We ran DD-RSH-CAM with spin-orbit coupling on MgGeO₃ (No. 167) and found that its calculated E_gap is 6.13 eV. As measured, MgGeO3 (Pbca) has an optical gap of 5.68 eV (polycrystal, 295 K, diffuse reflectance).